First-principles data

When CaNb2O6 (C2/m) (biaxial ε∥ = -0.5%, (001) plane) is calculated with BEEF-vdW, the energy relative to the unstrained structure is 0.535 meV/atom and the average in-plane stress (tensile positive) is -0.989 GPa.
We ran PET-OMAD-S (machine-learned potential) on KGaS2 (C2/c) and found that its atomic volume is 26.2 A^3/atom.
We ran AM05 on CaAgAsO4 (I-4) and found that its effective mass of electrons is 0.51 m₀.
When Mg3Cd2Se5 (I-4m2) (cell parameters taken from Mg3Hg2Se5) is calculated with HSE06, the theoretical min. direct gap is 2.446 eV.
When SrPdCuGe2 (I-4m2) is calculated with PBEsol, the C33 is 124.1 GPa, the C44 is 36.54 GPa, the Poisson's ratio (Hill) is 0.321, the polycrystalline longitudinal sound velocity is 4.300 km/s, the polycrystalline transverse sound velocity is 2.208 km/s and the ΘD (elastic) is 277.0 K.
When KNaNb2O6 (Pm) is calculated with LDA (remark: doubtful: it includes the strain energy of another functional's geometry), the E_form is -2.89 eV atom⁻¹.
When CdP2 (Pna21) (biaxial ε∥ = -2.4%, (001) plane) is calculated with PET-OMat-S (machine-learned potential) (remark: without LO-TO splitting), the top zone-centre optical mode is 459 cm-1. In experiments on unstrained CdP2 (P43212), the highest zone-centre phonon is 465.7 cm⁻¹ (single crystal, infrared reflectance).
We ran LDA on In2S2BrI (Pmm2) and found that its theoretical E_gap is 1.36 eV.
We ran WC on WB2 (R-3m) and found that its DOS within ~0.2 eV of EF is 0.125 states/eV per atom.
We ran PBEsol on CuHfN2 (I41/amd) and found that its E_form is -0.75 eV atom⁻¹.
When Sc2BaSnO6 (R3) (on the lattice of Sc2PbSnO6) is calculated with PBEsol (remark: without LO-TO splitting), the top zone-centre optical mode is 691 cm-1.
We ran PBEsol on ScYAl2N4 (P2/m) (remark: without LO-TO splitting) and found that its top zone-centre optical mode is 680 cm-1.
When TiAlGe (P-62m) is calculated with PET-OMat-S (machine-learned potential), the E_form is -0.32 eV atom⁻¹.
When Ag2PbZrS2Se2 (C2) is calculated with PBEsol, the D_calc is 6.314 g cm⁻³, the mean nearest-neighbor separation is 2.518 Å, the unit-cell parameter a is 10.17 Å, the cell length b is 7.101 Å, the unit-cell edge length c is 6.650 Å and the conventional-cell β is 126.3 degrees.
We ran PBEsol on Rb2PdCd2Cl8 (C2/m) and found that its E_form is -1.28 eV atom⁻¹.
When NbCdGa2 (P4/mmm) (cell parameters taken from HfCdGa2) is calculated with PET-OMat-S (machine-learned potential), the lowest Γ-point phonon frequency excluding acoustic modes (imaginary reported as negative) is 79.03 cm-1.
We ran rVV10 on OCl2 (I41/amd) and found that its theoretical E_gap is 0.67 eV.
When PdIn3Zn4 (P4/mmm) is calculated with PET-OMAD-S (machine-learned potential) (remark: doubtful: it relaxed to a cell whose proportions differ from the given one's by over 8%), the E_form is -0.04 eV atom⁻¹.
We ran HSE12s on Sc2HfIr2 (P-3m1) (+0.75% uniaxial strain parallel to [11-20]) and found that its theoretical E_gap is 0.00 eV.
When Mg3ZnSe4 (I-42m) is calculated with SevenNet-0 (machine-learned potential), the C44 is 26.52 GPa, the Poisson's ratio (Hill) is 0.332, the polycrystalline longitudinal sound velocity is 4.512 km/s, the polycrystalline transverse sound velocity is 2.262 km/s and the ΘD (elastic) is 254.6 K.
We ran PET-OMAD-S (machine-learned potential) on WGe2 (I4/mmm) and found that its largest normal-mode wavenumber at the simulation cell's Brillouin-zone center is 260.1 cm-1.
When TaAg2Cu3 (P4mm) (at p = 4 GPa) is calculated with TM, the DOS within ~0.2 eV of EF is 0.512 states/eV per atom.
We ran HSE06 on BeZn2S2Se (P3m1) and found that its theoretical E_gap is 3.16 eV.
When LiCu2Si (Fm-3m) (at 10 GPa) is calculated with PET-OMAD-S (machine-learned potential), the bulk modulus K is 153 GPa.